DFT results

Within r²SCAN+D3(BJ), Hf$_2$TeSeH$_2$Br$_2$ (Pm, No. 6) is found to have a mean atomic volume of 19.8 Å^3/atom.
ordered Cd$_{0.8}$Zn$_{0.2}$O (R3m, No. 160) (at 8 GPa) was studied in PBEsol+D3, where its mean atomic volume equals 14.0 Å^3/atom.
Within CHGNet 0.3.0+D3(BJ) (machine-learned potential), MgHgZn$_2$Te$_4$ (Amm2, No. 38) (-2% biaxial strain in the (010) plane) is found to have a mean atomic volume of 30.7 Å^3/atom.
Within PET-OMat-S (machine-learned potential), Zr3PbC (Cmcm) (-0.8% biaxial strain in the (010) plane) is found to have a mean atomic volume of 19.5 Å^3/atom.
Within MACE-MPA-0+D3(BJ) (machine-learned potential), GdInCl$_6$ (C2/c, No. 15) is found to have a mean atomic volume of 29.0 Å^3/atom.
Within GGA-PBEsol, CsRbLi$_2$Te$_2$ (P4mm, No. 99) is found to have a mean atomic volume of 32.8 Å^3/atom.
Within BEEF-vdW, MnFeIr$_2$Co$_2$Pb$_2$ (P$\bar{4}$m2, No. 115) is found to have a mean atomic volume of 16.0 Å^3/atom.
SrCaNb$_2$O$_6$ (Pmn2$_1$, No. 31) was studied in SevenNet-0 (machine-learned potential), where its mean atomic volume equals 13.1 Å^3/atom.
epsilon-NbN (P63/mmc) (at 3 GPa) was studied in TM, where its mean atomic volume equals 10.7 Å^3/atom. Experiment gives NbN (Fm-3m) at ambient pressure a volume of 10.52 Å³/atom (diffraction).
NaHCl2 (Pnnm) (+3% uniaxial strain along [010]) was studied in GGA-PBEsol, where its mean atomic volume equals 21.0 Å^3/atom.
Within HSE06+D3, ordered Bi2Se0.5S0.5Te2 (#12) (C2/m ordering, 67% unlike pairs) is found to have a mean atomic volume of 32.5 Å^3/atom.
Within r²SCAN, magnesium orthotitanate (Imma, No. 74) (-0.8% biaxial strain in the (010) plane) is found to have a mean atomic volume of 10.5 Å^3/atom.
Within HSEsol, Co$_5$PbGe (P4/mmm, No. 123) (remark: doubtful) is found to have a mean atomic volume of 14.2 Å^3/atom.
Ru$_4$Ni$_5$ (I4/m, No. 87) was studied in GGA-PBEsol, where its mean atomic volume equals 12.0 Å^3/atom.
Within PET-MAD-S 1.6 (machine-learned potential), ordered ScGa$_{0.5}$Al$_{1.5}$ (R$\bar{3}$m, No. 166) is found to have a mean atomic volume of 17.5 Å^3/atom.
Within r²SCAN, SrB$_2$S$_4$ (R$\bar{3}$, No. 148) is found to have a mean atomic volume of 22.6 Å^3/atom. As measured, it has a volume of 21.93 Å³/atom (diffraction).
Pt5Ni2 (I4/mmm) was studied in MEAM (force field), where its mean atomic volume equals 13.8 Å^3/atom.
SnZrBr$_6$ (C2/m, No. 12) was studied in rev-vdW-DF2, where its mean atomic volume equals 32.9 Å^3/atom.
BAl$_6$P$_2$As$_5$ (Imm2, No. 44) (-0.5% biaxial strain in the (001) plane) was studied in GGA-PBEsol, where its mean atomic volume equals 20.7 Å^3/atom.
In$_3$NAsSb (Cm, No. 8) (Cm order with 33% unlike pairs) was studied in r²SCAN, where its mean atomic volume equals 25.8 Å^3/atom.
Within r²SCAN, Li$_4$SnSiS$_6$ (P1, No. 1) is found to have a mean atomic volume of 20.7 Å^3/atom.
uranium(VI) oxide (P6/mmm, No. 191) was studied in rVV10, where its mean atomic volume equals 14.1 Å^3/atom. Measurements on UO3 (Pm-3m) find a volume of 18.06 Å³/atom (diffraction).
B1 zinc oxide (-0.75% uniaxial strain along [001]) was studied in r²SCAN, where its mean atomic volume equals 9.7 Å^3/atom. In experiments on unstrained ZnO (P63mc), the volume is 11.90 Å³/atom (298 K, diffraction).
Within r²SCAN, Cd$_2$Zn$_2$Se$_3$Te (C2, No. 5) (-1% biaxial strain in the (001) plane) is found to have a mean atomic volume of 26.8 Å^3/atom.
Within rVV10, Sb$_4$SeS$_2$ (R$\bar{3}$m, No. 166) is found to have a mean atomic volume of 28.1 Å^3/atom.
Within GGA-PBEsol, Al3SbAs2 (P-3m1) (P3m1 order with 17% unlike pairs) is found to have a mean atomic volume of 19.8 Å^3/atom.
ordered ZnS$_{0.75}$Se$_{0.25}$ (P3m1, No. 156) was studied in SevenNet-l3i5 (machine-learned potential), where its mean atomic volume equals 21.1 Å^3/atom.
La$_4$CoBiSb (Amm2, No. 38) (-1.5% uniaxial strain along [100]) was studied in r²SCAN+rVV10, where its mean atomic volume equals 29.5 Å^3/atom.
Within r²SCAN, Sn$_3$V$_3$C$_4$Ge$_2$ (Pmm2, No. 25) is found to have a mean atomic volume of 17.0 Å^3/atom.
TiAl$_2$ (P6$_4$22, No. 181) was studied in r²SCAN, where its mean atomic volume equals 16.6 Å^3/atom. In experiments on TiAl2 (Cmmm), the volume is 16.09 Å³/atom (diffraction).
NiBi$_2$O$_6$ (P4$_2$/mnm, No. 136) (spins alternating (001) planes) was studied in GGA-PBEsol, where its mean atomic volume equals 12.6 Å^3/atom.
GaIn5As3Sb3 (Pmm2) was studied in SevenNet-l3i5 (machine-learned potential), where its mean atomic volume equals 31.8 Å^3/atom.